First-principles data

- Ga2Te5 (I4/m), Cu substituting for Te (4-fold site), 1 in 20: HSE06 calculated widest gap near the Fermi level 0.529 eV, calculated gap between filled and empty levels 0.529 eV, net spin moment of the cell 1 μB, largest spin moment on one atom 0.246 μB [experimental value: Ga2Te5 (I4/m): smallest direct gap 1.36 eV (film, optical absorption corrected for scattering)]
- KBiSTe (R3m), Se substituting for Te, 1 in 7: DSH calculated widest gap near the Fermi level 2.097 eV, calculated gap between filled and empty levels 2.097 eV
- KLuW2O8 (C2/c), neutral K interstitial, 24-atom cell: AM05 calculated widest gap near the Fermi level 2.865 eV, calculated gap between filled and empty levels 0.000 eV
- lutetium orthoaluminate (LuAlO3) (Imma): DD-r2SCANH calculated widest gap near the Fermi level 7.508 eV, calculated gap between filled and empty levels 7.508 eV
- Rb3IrO4 (I4/mmm), Cl-on-O substitution (ClO), 6.25% Cl substitution: HSE06 calculated widest gap near the Fermi level 1.259 eV, calculated gap between filled and empty levels 1.259 eV, net spin moment of the cell 7 μB, largest spin moment on one atom 0.807 μB
- ordered Cs0.5Li0.5CuBr2 (I222), neutral Cs interstitial (Cs_i), simulation box of 32 atoms: HSE06 calculated widest gap near the Fermi level 3.468 eV, calculated gap between filled and empty levels 0.000 eV
- BaLa2RuO6 (R-3), Hf-on-La substitution (HfLa), site fraction 1/8: PBEsol calculated widest gap near the Fermi level 1.346 eV, calculated gap between filled and empty levels 0.000 eV
- ordered KNaSe0.5Te0.5 (P4mm), As-on-Te substitution (AsTe), site fraction 1/8: r2SCAN+D3(BJ)-ATM calculated widest gap near the Fermi level 1.815 eV, calculated gap between filled and empty levels 0.000 eV
- CaTi2O4-type magnesium aluminium oxide: HISS calculated widest gap near the Fermi level 8.491 eV, calculated gap between filled and empty levels 8.491 eV
- ordered In0.5Ga0.5P0.75As0.25 (Amm2), neutral Ga vacancy (VGa) (next to 4 P), simulation box of 32 atoms: HSE06 (remark: doubtful: the k-mesh, or the interpolation on it, may be too coarse) calculated widest gap near the Fermi level 1.284 eV
- cubic strontium titanium oxide (Pm-3m), C-on-O substitution (CO), site fraction 1/24: r2SCAN+rVV10 calculated widest gap near the Fermi level 0.496 eV, calculated gap between filled and empty levels 0.496 eV [experimental value: undoped SrTiO3 (cubic perovskite, Pm-3m): band gap 3.2 eV]
- zinc monoselenide (ZnSe), C-on-Se substitution (CSe), 12.5% C substitution: DD-r2SCANH (remark: doubtful: the moment doesn't fit the electron count, so bands are partly filled on this k-mesh) calculated widest gap near the Fermi level 2.066 eV, calculated gap between filled and empty levels 0.000 eV, net spin moment of the cell 0.750 μB, largest spin moment on one atom 0.287 μB [experimental value: undoped ZnSe (F-43m): band gap 2.8 eV (0 K)]
- α-cristobalite GeO2 (P41212): DD-r2SCANH calculated widest gap near the Fermi level 7.658 eV, calculated gap between filled and empty levels 7.658 eV [experimental value: GeO2 (rutile, P42/mnm): optical gap 5.35 eV (direct-allowed transition)]
- SrSi2-type barium silicide: HSE06 calculated widest gap near the Fermi level 0.422 eV, calculated gap between filled and empty levels 0.422 eV [experimental value: BaSi2 (orthorhombic, BaSi2 type, Pnma): band gap 1.3 eV (300 K, indirect; one of two listed values)]
- ordered CdS0.25Te0.75 (R3m), neutral Te vacancy (VTe) (site 1 of 3), simulation box of 32 atoms: M05-2X calculated widest gap near the Fermi level 3.251 eV, calculated gap between filled and empty levels 3.251 eV
- CuHgF5 (C2/m), Cd-on-Cu substitution (CdCu), site fraction 1/4: r2SCAN+D3(BJ) (remark: doubtful: the moment doesn't fit the electron count, so bands are partly filled on this k-mesh) calculated widest gap near the Fermi level 1.317 eV, calculated gap between filled and empty levels 0.000 eV
- ordered Cd0.4Zn0.6S0.4Te0.6 (R3m): r2SCAN+rVV10+SOC calculated widest gap near the Fermi level 0.215 eV, calculated gap between filled and empty levels 0.215 eV
- CaTiF5 (C2/c), O-on-F substitution (OF) (site 1 of 3), site fraction 1/20: HSE06 calculated widest gap near the Fermi level 3.632 eV, calculated gap between filled and empty levels 1.696 eV, net spin moment of the cell 3 μB, largest spin moment on one atom 0.763 μB
- MgSnPAs (I212121), Ga substituting for Sn, 1 in 8: r²SCAN calculated widest gap near the Fermi level 1.438 eV, calculated gap between filled and empty levels 0.000 eV
- FrKCl2 (R-3m), neutral Cl vacancy, 28-atom cell: HISS calculated widest gap near the Fermi level 5.226 eV, calculated gap between filled and empty levels 0.227 eV, net spin moment of the cell 1 μB, largest spin moment on one atom 0.028 μB
- Ga6Al2NP7 (Cm): HSE06 calculated widest gap near the Fermi level 0.527 eV, calculated gap between filled and empty levels 0.527 eV
- CrAsSe (Pca21): HSE06 calculated widest gap near the Fermi level 1.723 eV, calculated gap between filled and empty levels 1.723 eV, largest spin moment on one atom 3.148 μB
- ordered Mg0.2Cd0.8Se0.2Te0.8 (Cm), neutral Te vacancy (VTe) (site 2 of 4), simulation box of 30 atoms: HSE06 calculated widest gap near the Fermi level 2.005 eV, calculated gap between filled and empty levels 2.005 eV
- Mg2ZnBN3 (P63/mmc), Li substituting for Zn, 1 in 6: optB88-vdW (remark: doubtful) calculated widest gap near the Fermi level 1.075 eV
- RbH2OF (Pnma): DD-RSH-CAM calculated widest gap near the Fermi level 11.55 eV, calculated gap between filled and empty levels 11.55 eV
- Sb2AsS2 (C2/m): evGW0@r2SCAN calculated widest gap near the Fermi level 0.697 eV, calculated gap between filled and empty levels 0.697 eV
- SrAcO2I (I4mm), Te-on-I substitution (TeI), site fraction 1/5: HSE06 calculated widest gap near the Fermi level 2.917 eV, calculated gap between filled and empty levels 0.960 eV, net spin moment of the cell 1 μB, largest spin moment on one atom 0.539 μB
- ordered In0.875Ga0.125P0.125As0.875 (P1), Sb-on-As substitution (SbAs) (site 5 of 7), site fraction 1/14: r²SCAN calculated widest gap near the Fermi level 0.238 eV, calculated gap between filled and empty levels 0.238 eV
- KCaCl3 (Cmcm), Bi substituting for Ca, 1 in 6: HSE06 calculated widest gap near the Fermi level 2.730 eV, calculated gap between filled and empty levels 1.732 eV, net spin moment of the cell 1 μB, largest spin moment on one atom 0.414 μB
- β-tellurium(I) iodide, neutral I antisite on the Te site (ITe) (3-fold site), simulation box of 24 atoms: HSE06+D3(BJ) calculated widest gap near the Fermi level 1.057 eV, calculated gap between filled and empty levels 0.000 eV [experimental value: undoped TeI (β, C2/m): band gap 0.78 eV (single crystal, thermal gap from conductivity, electrical conductivity vs temperature)]
- Hg2Zn4S3Se3 (P1): B1WC calculated widest gap near the Fermi level 1.331 eV, calculated gap between filled and empty levels 1.331 eV
- Ga2Al3As5 (C2): PBE0 calculated widest gap near the Fermi level 2.727 eV, calculated gap between filled and empty levels 2.727 eV